Simulation summary

Formula  Space group  System  lab value  Method  Remark  Result
Bi4Se3S3  -  sheet  -  r2SCAN+rVV10  -  calculated band-gap energy 1.29 eV
PbGeTi2O6  No. 123  external pressure of 10 GPa  -  LDA  -  m_h* (harmonic average over directions) 0.390 m0
ordered Ta0.5Nb0.5C  No. 51  -  -  r²SCAN  -  DOS within ~0.2 eV of E_F 0.408 states/eV per atom
AgGaSSe  No. 156  -  AgGaSSe (alloy, I-42d): band gap = 2.33 eV (nanostructure, UV-vis absorption edge extrapolation)  HSE06  -  calculated band-gap energy 0.00 eV
rutile TiO2  P42/mnm  -0.75% biaxial strain in the (001) plane  unstrained TiO2 (rutile, P42/mnm): density = 4.2 g/cm³ (293 K); unstrained TiO2 (tP6, P42/mnm): a = 4.59 Å  PBEsol  -  cell length a 4.557 angstrom; c lattice constant 2.954 angstrom; mass per unit volume 4.324 g/cc; mean NN distance 1.943 angstrom; shortest Ti nearest-neighbour distance 1.943 angstrom; maximum first-shell Ti–neighbour separation r_max 1.960 angstrom
PtTaVS6  -  sheet  -  PBEsol  -  net magnetization 0.22 μB per atom
BeMg3Hg3Se7  R3m  on the lattice of BeMg3Hg3S7  -  LDA  -  mean NN distance 2.380 angstrom; average distance from the Se site to the atoms in its nearest-neighbour shell 2.435 angstrom
Mo3WS8  Imm2  +0.5% uniaxial strain along [100]  -  PBE+D3(BJ)  -  maximum first-shell W–neighbour separation r_max 2.407 angstrom; mean ε_trans -0.089 %
SnGe5  No. 156  external pressure of 3 GPa  -  PBE  -  DOS within ~0.2 eV of E_F 0.048 states/eV per atom
B3Al2Sb5  No. 5  -  -  HSE06@PBE  -  calculated lowest direct band-gap energy E_dir 1.855 eV
Pb2BiTaO6  No. 38  ε_biax = +1% in the (001) plane  -  MACE-MPA-0 (machine-learned potential)  -  cell volume per atom 17.6 Å³ per atom
Bi2S3  No. 166  -  Bi2S3 (Pnma): volume = 25.36 Å³/atom (diffraction)  r2SCAN+rVV10  -  cell volume per atom 26.2 Å³ per atom
Ba3ZrTi2O9  No. 164  +3% [0001]/[1-100] shear strain  -  PBEsol  -  E_strain 4.072 meV atom⁻¹; shear stress τ 3.305 GPa
Ni3Sn4  No. 12  -  formation enthalpy = -168 kJ/mol (298 K)  PBEsol  -  formation enthalpy -0.29 eV/atom
Cs2PtBr3F3  No. 42  -  -  r²SCAN  -  formation enthalpy -1.82 eV/atom
ordered In0.5Al0.5Sb  No. 115  biaxially strained by -2.25% in the (001) plane, cell otherwise fixed  -  PBEsol  -  mean NN distance 2.666 angstrom; shortest Al nearest-neighbour distance 2.636 angstrom; maximum first-shell Al–neighbour separation r_max 2.636 angstrom
Gd2FeIn8  P4/mmm  -  -  PBE+U  -  largest single-site spin moment (m_max) 6.950 μ_B
ordered Ta0.5Nb0.5Co2  No. 166  nonmagnetic calculation  -  LDA  doubtful: it includes the strain energy of another functional's geometry  E − E(FM start) -0.77 meV per Co atom
MnNiP2S6  No. 5  ε_biax = -2.4% in the (001) plane  -  rev-vdW-DF2  -  cell volume per atom 18.3 Å³ per atom
Cs6AuCuO2  No. 187  ε_biax = +0.5% in the (0001) plane  -  PBEsol  -  cell volume per atom 36.4 Å³ per atom
ScPb2SbO6  No. 44  -  -  MACE-MPA-0+D3(BJ) (machine-learned potential)  -  cell volume per atom 13.7 Å³ per atom
SnGe2S3  I4/mmm  on the lattice of SnGe2Se3  -  SevenNet-0 (machine-learned potential)  -  lowest zone-center optical phonon frequency (negative if imaginary) -165.6 cm-1
alpha-Sr3P2O8  No. 166  uniaxially strained by +1% along [11-20]  -  PBEsol  -  electron effective mass m* 0.44 m0
BaPbF2I2  R-3m  -  -  RPBE  -  electron effective mass m* 0.74 m0
B2 ScRu  No. 221  uniaxially strained by -3.6% along [001]  unstrained ScRu (B2, Pm-3m): density = 7.4 g/cm³  PBE  -  mass per unit volume 7.461 g/cc; mean NN distance 2.765 angstrom; shortest Ru nearest-neighbour distance 2.765 angstrom; maximum first-shell Ru–neighbour separation r_max 2.765 angstrom; mean ε_trans 0.995 %
LiSbS3  No. 161  -  -  PBE  -  elastic tensor component C13 27.93 GPa; elastic tensor component C33 82.96 GPa; elastic tensor component C44 25.09 GPa; ν_H 0.261; longitudinal acoustic velocity (polycrystalline average) 4.635 km/s; transverse acoustic velocity v_T in polycrystalline form 2.636 km/s
Pb4ZnS4Se  No. 8  same cell size and shape as Pb4CdS4Se  -  PBE  -  calculated band-gap energy 0.98 eV
zincblende MgTe  -  -  a = 6.42 Å (zincblende); MgTe (hexagonal, P63mc): density = 3.86 g/cm³  LDA  -  mass per unit volume 3.906 g/cc; mean NN distance 2.758 angstrom; cell length a 6.369 angstrom; mean Mg-site bond distance (CN = 4) 2.758 angstrom
Ga3Sb2As  No. 156  -  -  r²SCAN  -  DOS within ~0.2 eV of E_F 0.021 states/eV per atom
ordered W0.5Mo0.5S2  No. 187  ε_biax = +3% in the (0001) plane  -  GFN1-xTB (tight binding)  doubtful: it relaxed to a cell whose proportions differ from the given one's by over 8%  m_h* (harmonic average over directions) 0.641 m0; E_strain 19.70 meV atom⁻¹; mean in-plane normal stress in the tension-positive convention 5.798 GPa
Ta3W3C5  No. 8  -  -  SCAN  doubtful: it includes the strain energy of another functional's geometry  formation enthalpy -0.19 eV/atom
GaB2N2P  No. 156  external pressure of 12 GPa  -  HSE06@PBE  -  calculated band-gap energy 1.41 eV